First-principles data

Formula & Symmetry & System & Functional & Remark & Result & experiment \\
\hline
alpha-quartz SiO₂ & - & (0001) in-plane biaxial strain of +3% & non-SCC DFTB (tight binding) & - & volume 13 Å³/atom & unstrained SiO2 (P3221): volume = 12.58 Å³/atom (298 K, diffraction) \\
TiTaC2 & R-3m & - & DFT (LDA) & - & density of states within about 0.2 eV of the Fermi level 0.297 states/eV per atom; mean Fermi velocity 6.749 10⁵ m/s & - \\
wurtzite GaN & P6₃mc & P = 3 GPa & DFT-r2SCAN & - & calculated band gap 2.4 eV & GaN (2H, P63mc) at ambient pressure: band gap = 3.44 eV (direct) \\
Mg₂Ni₃B & R3̄m & - & DFT-PBE & - & calculated band gap 0.0 eV & - \\
InBNSb & R3m & - & DFT-PBEsol & - & density 6.331 g/cm³; mean distance to the nearest neighbour 1.887 Å; lattice constant a 3.622 Å; lattice constant c 18.11 Å; mean distance from the Sb site to its 3 nearest neighbours 2.291 Å & - \\
3R-CaSi2 & R-3m & -1.2% uniaxial strain along [11-20] & PET-OMat-S (machine-learned potential) & - & energy relative to the unstrained cell 1.112 meV/atom; uniaxial stress, positive in tension -1.371 GPa & - \\
AlBAs₂ & P3m1 & - & RPBE & doubtful: the gap is so narrow that the bands may be inverted & hole mass (harmonic mean over directions) 0.191 m_e & - \\
zinc-blende ZnSe & F-43m & - & PW91 & - & mean electron effective mass 0.09 m_e & electron mass = 0.13 m_e \\
Li₂RhAl & F4̄3m & cell parameters taken from Li₂AgAl & rSCAN & - & density of states within about 0.2 eV of the Fermi level 0.360 states/eV per atom; mean Fermi velocity 7.372 10⁵ m/s & - \\
NbMo & Cmme & - & DFT-r2SCAN & - & lowest optical phonon at the zone centre (negative if imaginary) 107.0 cm⁻¹ & - \\
rutile ZnF₂ & - & - & DFT-PBEsol & - & density 4.907 g/cm³; lattice constant a 4.722 Å; lattice constant c 3.138 Å; mean distance from the Zn site to its 6 nearest neighbours 2.039 Å & density = 4.84 g/cm³ (tetragonal), a = 4.7, c = 3.13 Å (rutile) \\
BPSe₄ & I4̄ & - & MACE-MPA-0 (machine-learned potential) & - & volume 25 Å³/atom & - \\
LiC & Immm & (001) in-plane biaxial strain of +0.8% & PBEsol on HSE06 bands with spin–orbit coupling & - & electron mobility at 300 K (mean over directions) 82.11 cm²/(V s); electron mobility at 300 K (in the strained plane, on average) 77.74 cm²/(V s); electron mobility at 300 K (normal to the strained plane) 90.86 cm²/(V s) & - \\
TaTiAl2 & P4/mmm & 1 + 1 superlattice & DFT-r2SCAN & - & volume 16 Å³/atom & - \\
CuAu-ordered InGaP2 & P-4m2 & - & DFT (LDA) & - & formation energy -0.3 eV/atom & - \\
HfZr3N4 & Pm-3m & - & WC & doubtful: it includes the strain energy of another functional's geometry & energy of mixing from ZrN and HfN in the Fm-3m structure 0.328 meV/atom & - \\